Bi2O2Se (I4/mmm) (+0.75% uniaxial strain along [100]) was studied in OFR2 (remark: doubtful: the result may have an error that comes from the set-up or the analysis), where its electron effective mass m* equals 0.17 mₑ. In experiments on unstrained Bi2O2Se (body-centred tetragonal, I4/mmm), the electron mass is 0.14 m_e (single crystal, in the basal plane, 10 K, ARPES).
hexagonal tungsten trioxide (P6/mmm) (biaxially strained by +2% in the (11-20) plane) was studied in r²SCAN, where its electron effective mass m* equals 0.28 mₑ. Experiment gives unstrained WO3 (P21/c) an electron mass of 0.9 m_e (298 K, approximate value).
Within HSE06+D3, the titanium platinum sulfide TiPt2S6 (R-3) (pressurized to 6 GPa) is found to have an electron effective mass m* of 0.84 mₑ.
Within N12, Na2SnBrI3 (I4mm) (pressurized to 1.5 GPa) is found to have an electron effective mass m* of 0.14 mₑ.
Cs3SO4F (I4/mcm) was studied in r²SCAN, where its electron effective mass m* equals 0.42 mₑ.
Within r²SCAN+D3(BJ), C4H4I2ZnN2 (Imma) is found to have an electron effective mass m* of 1.58 mₑ.
Hf2N2Se (Immm) was studied in vdW-DF3-opt1 (remark: doubtful), where its electron effective mass m* equals 0.42 mₑ.
Pb2ZnO2Cl2 (C2/m) was studied in LDA, where its electron effective mass m* equals 0.42 mₑ.
C14H4Se12 (P21) was studied in rev-vdW-DF2 (remark: doubtful), where its electron effective mass m* equals 5.16 mₑ.
Within TASK, C4H4Cl2 (P-1) (pressurized to 6 GPa) is found to have an electron effective mass m* of 0.77 mₑ.
Within HSEsol, KOsAlH6 (P312) is found to have an electron effective mass m* of 0.88 mₑ.
Within r²SCAN, the potassium thallium oxide KTlO (C2/m) is found to have an electron effective mass m* of 0.41 mₑ.